Q: What does DFT-PBEsol give for tetragonal Co2Ni3Cu3 [P4mm, tetragonal] (biaxial ε_∥ = +2%, (110) plane)?
A: The volume is 10.8 Å³ per atom.

Task: estimate the PBE+D3(BJ) result for tetragonal gold(I) bromide (AuBr) [P42/ncm, tetragonal].
Answer: volume 27.3 Å³ per atom
Experiment gives it a volume of 28.02 Å³/atom (diffraction).

Task: estimate the RPBE result for Co [Fm-3m].
Answer: volume 11.3 Å³ per atom
When it is measured, the volume is 11.13 Å³/atom (291 K, diffraction).

Q: What does GFN1-xTB (tight binding) give for orthorhombic Ga2AlAs3 [Imm2, orthorhombic] (biaxial ε_∥ = -0.8%, (001) plane)?
A: The volume is 23.0 Å³ per atom.

Q: What does SevenNet-0 (machine-learned potential) give for NiCo3Si8 [Cmmm]?
A: The volume is 13.0 Å³ per atom.

Q: What does PBE+U give for orthorhombic NaNiTeO4 [Imma, orthorhombic]?
A: The volume is 13.3 Å³ per atom.

Task: estimate the DFT-r2SCAN result for monoclinic Sr2Pd2In [C2/c, monoclinic].
Answer: volume 25.7 Å³ per atom
In experiments on it, the volume is 25.54 Å³/atom (diffraction).

Task: estimate the PET-OMat-S (machine-learned potential) result for orthorhombic zirconium titanate (ZrTiO4) [P21212, orthorhombic].
Answer: volume 11.6 Å³ per atom

Task: estimate the DFT (LDA) result for vacancy-ordered double perovskite Cs2SnCl6 [Fm-3m].
Answer: volume 27.8 Å³ per atom
When it is measured, the volume is 30.97 Å³/atom (diffraction).

Q: What does DFT-PBEsol give for tetragonal La3In4Ge [I4/mcm, tetragonal] (biaxial ε_∥ = +1.5%, (110) plane)?
A: The volume is 27.6 Å³ per atom.

Task: estimate the DFT-PBEsol result for Ti4CN3 [Cmmm] (-1% biaxial strain in the (100) plane).
Answer: volume 9.3 Å³ per atom

Q: What does PBE+D3(BJ) give for LiNbO2 [P3m1]?
A: The volume is 9.7 Å³ per atom.
Experiment gives LiNbO2 (P63/mmc) a volume of 9.66 Å³/atom (diffraction).

Q: What does CHGNet 0.3.0 (machine-learned potential) give for tetragonal KLaCrO4 [I4mm, tetragonal]?
A: The volume is 13.9 Å³ per atom.

Q: What does DFT-r2SCAN give for A-type lutetia?
A: The volume is 12.7 Å³ per atom.
Experiment gives Lu2O3 (I213) a volume of 13.94 Å³/atom (diffraction).

Q: What does EAM (force field) give for FePdNi6 [P4/mmm] (+3% biaxial strain in the (001) plane)?
A: The volume is 11.7 Å³ per atom.

Q: What does DFT-PBE give for trigonal copper indium diselenide (CuInSe2) [P3m1, trigonal]?
A: The volume is 25.5 Å³ per atom.
In experiments on CuInSe2 (I-42d), the volume is 24.26 Å³/atom (diffraction).

Q: What does DFT-PBE give for tetragonal yttrium oxychloride [P4/nmm, tetragonal]?
A: The volume is 17.2 Å³ per atom.
In the lab, YOCl (P4/nmm) shows a volume of 16.75 Å³/atom (diffraction).

Task: estimate the PET-MAD-S 1.6 (machine-learned potential) result for rhombohedral Ge9Si [R3m, rhombohedral] (biaxial ε_∥ = +1.5%, (10-10) plane).
Answer: volume 23.1 Å³ per atom

Q: What does MACE-MPA-0 (machine-learned potential) give for Ga4P2AsSb [Cm]?
A: The volume is 23.6 Å³ per atom.

Task: estimate the PET-OMat-S (machine-learned potential) result for rocksalt lead telluride [Fm-3m, cubic] (biaxial ε_∥ = +0.8%, (111) plane).
Answer: volume 35.7 Å³ per atom
Measurements on unstrained PbTe (Fm-3m) find a volume of 33.36 Å³/atom (120 K, diffraction).

Q: What does DFT (LDA) give for trigonal MgZnSSe [P3m1, trigonal]?
A: The volume is 22.3 Å³ per atom.

Q: What does EAM (force field) give for trigonal TiMoAl [P3m1, trigonal]?
A: The volume is 17.4 Å³ per atom.

Task: estimate the PBE+D3 result for orthorhombic Al3PAsSb [Imm2, orthorhombic].
Answer: volume 24.5 Å³ per atom

Q: What does DFT-PBEsol give for Li2SrMgAsPO8 [P3]?
A: The volume is 11.1 Å³ per atom.

Task: estimate the rev-vdW-DF2 result for monoclinic MnPTe3 [C2/m, monoclinic].
Answer: volume 26.8 Å³ per atom

Task: estimate the DFT-r2SCAN result for PdSi4 [Ccce].
Answer: volume 15.3 Å³ per atom

Task: estimate the PET-MAD-S 1.6 (machine-learned potential) result for orthorhombic Sc3CoC4 [Immm, orthorhombic] (biaxial ε_∥ = +2%, (001) plane).
Answer: volume 11.3 Å³ per atom
Measurements on unstrained Sc3CoC4 (Immm) find a volume of 11.11 Å³/atom (293 K, diffraction).

Q: What does PBE+U give for rhombohedral SbNi3O6 [R3, rhombohedral]?
A: The volume is 10.6 Å³ per atom.

Task: estimate the DFT (LDA) result for ZnTe [F-43m].
Answer: volume 27.3 Å³ per atom
Measurements on it find a volume of 28.08 Å³/atom (diffraction).

Task: estimate the rigid-ion Morse (force field) result for orthorhombic Zr3GeO8 [Cmmm, orthorhombic].
Answer: volume 11.9 Å³ per atom
Measurements on Zr3GeO8 (I-42m) find a volume of 10.91 Å³/atom (diffraction).

Task: estimate the DFT (LDA) result for trigonal In4Se3S [P3m1, trigonal] (biaxial ε_∥ = -2%, (0001) plane).
Answer: volume 26.8 Å³ per atom

Task: estimate the DFT (LDA) result for hexagonal TiCu [P-6m2, hexagonal] (biaxial ε_∥ = -1.6%, (0001) plane).
Answer: volume 12.9 Å³ per atom
As measured, unstrained TiCu (P4/mmm) has a volume of 14.08 Å³/atom (diffraction).